When monoclinic Mg₂O₇Te₂ in Cm is calculated with r2SCAN, the phonon contribution to the Helmholtz free energy (T = 50 K) is 71 meV atom⁻¹, the phonon contribution to the Helmholtz free energy (T = 100 K) is 69 meV atom⁻¹, the phonon contribution to the Helmholtz free energy (T = 200 K) is 60 meV atom⁻¹, the phonon contribution to the Helmholtz free energy (T = 298 K) is 43 meV atom⁻¹, the phonon contribution to the Helmholtz free energy (T = 600 K) is -42 meV atom⁻¹ and the phonon contribution to the Helmholtz free energy (T = 1000 K) is -209 meV atom⁻¹.
We ran r²SCAN+SOC on holes in monoclinic HfMg₂O₄ in C2/m and found that its thermopower at 900 K for a doping level of 1e+18 cm⁻³ is 782 μV K⁻¹, its thermopower at 900 K for a doping level of 1e+19 cm⁻³ is 584 μV K⁻¹, its thermopower at 900 K for a doping level of 1e+20 cm⁻³ is 389 μV K⁻¹ and its thermopower at 900 K for a doping level of 1e+21 cm⁻³ is 217 μV K⁻¹.
We ran HSE06+SOC on monoclinic AsBi₃Se₃ in P2₁/m and found that its undoped electrical conductivity over relaxation time at room temperature is 0.52 ×10¹⁸ per Ω m s, its undoped electrical conductivity over relaxation time at 600 K is 2.8 ×10¹⁸ per Ω m s and its undoped electrical conductivity over relaxation time at 900 K is 6.8 ×10¹⁸ per Ω m s.
When tetragonal perovskite O₃SnTi in P4mm is calculated with r2SCAN (remark: without LO-TO splitting), the highest phonon wavenumber at q = 0 (without LO–TO splitting) is 808 cm-1. In experiments on O3SnTi (R-3), the highest zone-centre phonon is 706 cm⁻¹ (powder, 300 K, Raman).
When holes in monoclinic IrSiTe in P2₁/c is calculated with HSE06+SOC, the thermopower at 600 K for a doping level of 1e+18 cm⁻³ is 660 μV K⁻¹, the thermopower at 600 K for a doping level of 1e+19 cm⁻³ is 463 μV K⁻¹, the thermopower at 600 K for a doping level of 1e+20 cm⁻³ is 273 μV K⁻¹ and the thermopower at 600 K for a doping level of 1e+21 cm⁻³ is 116 μV K⁻¹.
When orthorhombic CSiV₃ in Cmcm is calculated with r2SCAN, the 1D u_rms(V) at 298 K is 0.059 Å, the 1D u_rms(Si) at 298 K is 0.061 Å and the 1D u_rms(C) at 298 K is 0.061 Å.
When electrons in CsCl-type BeTi is calculated with r²SCAN+SOC (remark: The undoped crystal's own electrons and holes change the coefficient by 10 μV/K or more up to 10²¹ per cm³ at 300 K, up to 10²¹ at 600 K and up to 10²¹ at 900 K, and the second set's often at heavier doping and lower temperature too. Those values, of which some even have their sign reversed, hang on the overlap, and on giving electrons and holes the same relaxation time. HSE06 gives these bands no gap), the maximum S²σ/τ at 900 K is 0.0074 ×10¹⁰ W/(m K² s).
We ran r²SCAN+SOC on orthorhombic CdHg₂S₃ in Cmc2₁ (remark: The undoped crystal's own electrons and holes change the coefficient by 10 μV/K or more up to 10¹⁸ per cm³ at 600 K and up to 10¹⁹ at 900 K, and the second set's often at heavier doping and lower temperature too. Those values, of which some even have their sign reversed, hang on the gap, and on giving electrons and holes the same relaxation time. r2SCAN usually makes a gap too narrow. HSE06 gives these bands a gap of 1.02 eV) and found that its intrinsic electrical conductivity in the a direction divided by the relaxation time at room temperature is 0.00039 ×10¹⁸ per Ω m s, its intrinsic electrical conductivity in the a direction divided by the relaxation time at 600 K is 0.068 ×10¹⁸ per Ω m s, its intrinsic electrical conductivity in the a direction divided by the relaxation time at 900 K is 0.45 ×10¹⁸ per Ω m s, its σb/τ (undoped, 300 K) is 0.00040 ×10¹⁸ per Ω m s, its σb/τ (undoped, 600 K) is 0.069 ×10¹⁸ per Ω m s and its σb/τ (undoped, 900 K) is 0.46 ×10¹⁸ per Ω m s.
We ran r²SCAN+U and HSE06 on monoclinic Ni₃O₁₆Te₂Ti₃ in Cm (remark: signs depend on the cell's orientation) and found that its piezoelectric tensor component e31 is 0.54 C m⁻², its piezoelectric tensor component e32 is 0.20 C m⁻², its piezoelectric tensor component e33 is 0.32 C m⁻² and its piezoelectric tensor component e35 is 0.28 C m⁻².
We ran r2SCAN on monoclinic ScOF in P21/c and found that its high-frequency dielectric constant is 3.51, its ionic dielectric constant ε_ion is 8.75, its optical index n is 1.87, its refractive index anisotropy (Δn) is 0.181, its normal-incidence reflectivity from ε∞ is 0.092 and its electronic polarizability is 3.73 Å³ per formula unit.
When monoclinic boron disulfide (BS₂) in P2₁/c is calculated with r²SCAN+rVV10, the rate of change of the top mode's frequency with pressure is 5.8 cm-1/GPa, the Grüneisen parameter γi of the highest-wavenumber mode is 0.08, the lowest mode Grüneisen constant from 50 cm-1 upwards is -0.15 and the B is 14 GPa.
When orthorhombic Pd₂SiY in Pnma is calculated with r2SCAN, the Tc assuming an effective Coulomb repulsion μ* of 0.10 is 0.18 K and the Tc assuming an effective Coulomb repulsion μ* of 0.16 is 0.00 K.
When trigonal FNNi in P3̄m1 is calculated with r²SCAN+rVV10 (remark: without LO-TO splitting), the highest phonon wavenumber at q = 0 (without LO–TO splitting) is 1474 cm-1.
When trigonal F₆IrRu in P312 (T = 600 K) is calculated with r2SCAN, the lattice thermal conductivity κL in the a direction is 3.9 W/(m K), the lattice contribution to the b-axis thermal conductivity is 3.9 W/(m K) and the phonon thermal conductivity parallel to c is 5.7 W/(m K).
When orthorhombic CuS₄YZr in Imma (T = 300 K) is calculated with r2SCAN, the frequency ω at which the normalized cumulative κL of 100 nm grains reaches 50% is 50 cm-1 and the frequency ω at which the normalized cumulative κL of 100 nm grains reaches 90% is 177 cm-1.
When layered double perovskite CdCl₁₂Cs₄Sb₂ is calculated with r²SCAN+rVV10, the Cs-projected mean phonon frequency is 46 cm-1, the Cd-projected mean phonon frequency is 112 cm-1, the Sb-projected mean phonon frequency is 125 cm-1 and the Cl-projected mean phonon frequency is 131 cm-1.
When tetragonal GaHfO₆Sb in P4₂nm is calculated with r2SCAN, the energy above the ground-state hull is 35 meV atom⁻¹, the cohesive energy Ec is 5.63 eV atom⁻¹, the density is 7.55 g cm⁻³ and the spin-orbit-corrected formation energy per atom is -2.425 eV atom⁻¹.
We ran r2SCAN on tetragonal lutetium pyrogermanate (Lu₂Ge₂O₇) in P4₁2₁2 and found that its 1D u_rms(Lu) at 0 K is 0.029 Å, its 1D u_rms(Ge) at 0 K is 0.034 Å and its 1D u_rms(O) at 0 K is 0.057 Å.
When holes in hexagonal Mg₂Mo₃O₈ in P6₃mc is calculated with r²SCAN+U+SOC (remark: The holes are so heavy that they may hop rather than move in bands, which the calculation assumes), the thermopower at 900 K for a doping level of 1e+18 cm⁻³ is 866 μV K⁻¹, the thermopower at 900 K for a doping level of 1e+19 cm⁻³ is 668 μV K⁻¹, the thermopower at 900 K for a doping level of 1e+20 cm⁻³ is 470 μV K⁻¹ and the thermopower at 900 K for a doping level of 1e+21 cm⁻³ is 269 μV K⁻¹.
We ran r2SCAN on AgGaCr4S8 in F-43m (at 300 K) and found that its frequency ω at which the normalized cumulative κL of 100 nm grains reaches 50% is 67 cm-1 and its frequency ω at which the normalized cumulative κL of 100 nm grains reaches 90% is 191 cm-1.
When electrons in n = 2 Ruddlesden–Popper Ba₃Hf₂S₇ is calculated with HSE06+SOC, the maximum PF/τ at room temperature with a Seebeck coefficient of at least 100 μV/K in magnitude is 5.4 ×10¹⁰ W/(m K² s).
We ran r²SCAN+SOC on Ag2SiSe3 in P21/c (remark: The undoped crystal's own electrons and holes change the coefficient by 10 μV/K or more up to 10¹⁸ per cm³ at 900 K, and the second set's often at heavier doping and lower temperature too. Those values hang on the gap, and on giving electrons and holes the same relaxation time. r2SCAN usually makes a gap too narrow. HSE06 gives these bands a gap of 1.68 eV) and found that its carrier concentration n = p in the undoped material at 900 K is 6.1e+16 cm⁻³.
When CsHBrCl in Ima2 is calculated with r²SCAN+rVV10, the root mean square displacement (RMSD) of Br along the crystallographic a axis at 298 K is 0.238 Å, the rms displacement u_rms of Br along [010] at T = 298 K is 0.201 Å, the root mean square atomic displacement (Br, ∥ c, 298 K) is 0.208 Å, the root mean square displacement (RMSD) of Cl along the crystallographic a axis at 298 K is 0.258 Å, the rms displacement u_rms of Cl along [010] at T = 298 K is 0.207 Å and the root mean square atomic displacement (Cl, ∥ c, 298 K) is 0.222 Å.
When Ba3TaO6 in C2/m is calculated with r2SCAN, the DOS(EF) (with SOC) is 0.48 per eV per atom.